Computed values

PBE0 predicts that MoSTe in R3m (biaxially strained by +1.5% in the (0001) plane) has a computed smallest direct gap of 2.518 eV.
LDA (VWN) gives CoAu$_2$InSn in P3m1 a density of states within about 0.2 eV of the Fermi level of 1.284 states/eV per atom, a spin polarisation near the Fermi level of -69.60 % and a largest spin moment on one atom of 1.513 μB.
DFT-PBEsol predicts that CuCo$_2$Ni in P3m1 has a formation energy of 0.04 eV per atom.
DFT (LDA) gives Hg$_2$SeS in P-4m2 (biaxially strained by -3.6% in the (100) plane) a lattice constant c of 5.750 Å, a density of 8.314 g/cm³, a mean distance to the nearest neighbour of 2.535 Å, a shortest distance from Hg to its first shell of neighbours of 2.515 Å, a longest distance from Hg to its first shell of neighbours of 2.608 Å and a strain normal to the (100) plane of 3.958 %.
GW (G0W0@PBE) predicts that InAlP$_2$ in P-4m2 (biaxially strained by +1.6% in the (001) plane) has a computed smallest direct gap of 2.200 eV. In the lab, Al0.5In0.5P (alloy, F-43m) shows a smallest direct gap of 2.61 eV (film, 6e+17 carriers per cm³, p-type cladding layer in laser structure, photoreflectance).
DFT-PBEsol gives HfZrN$_2$ in C2/m a formation energy of -1.94 eV per atom.
DFT (LDA) predicts that GeSiCSn in Cm (biaxially strained by +1.5% in the (100) plane) has a density of states within about 0.2 eV of the Fermi level of 0.272 states/eV per atom, an energy relative to the unstrained cell of 3.242 meV/atom and a mean in-plane stress, positive in tension of 2.002 GPa.
DFT-PBE predicts that fcc copper has a density of 8.730 g/cm³, a mean distance to the nearest neighbour of 2.576 Å, a lattice constant a of 3.643 Å and a mean distance from the Cu site to its 12 nearest neighbours of 2.576 Å. Experimentally, Cu (Fm-3m) has a density of 8960 kg/m³ (at STP) and a = 3.615 Å (face-centered cubic, 300 K).
DFT-PBE gives A15 V$_3$Sb in Pm-3n a density of 7.601 g/cm³, a mean distance to the nearest neighbour of 2.539 Å, a lattice constant a of 4.932 Å and a mean distance from the V site to its 14 nearest neighbours of 2.866 Å. In experiments on it, a = 4.941 Å (A15).
DFT-PBE gives VNiF in R3m (biaxially strained by -1.5% in the (0001) plane) a density of states within about 0.2 eV of the Fermi level of 0.940 states/eV per atom, a mean Fermi velocity of 2.687 10⁵ m/s, an energy relative to the unstrained cell of 5.373 meV/atom and a mean in-plane stress, positive in tension of -4.910 GPa.
r2SCAN+rVV10 gives La$_2$PbHfO$_6$ in R-3 a hole mass (harmonic mean over directions) of 0.897 m_e.
DFT-PBE predicts that Ni4MnCu3 in I4/mmm (+1.5% biaxial strain in the (001) plane) has a lattice constant a of 5.204 Å, a lattice constant c of 6.861 Å, a density of 8.585 g/cm³, a mean distance to the nearest neighbour of 2.515 Å, a shortest distance from Mn to its first shell of neighbours of 2.515 Å and a longest distance from Mn to its first shell of neighbours of 2.602 Å.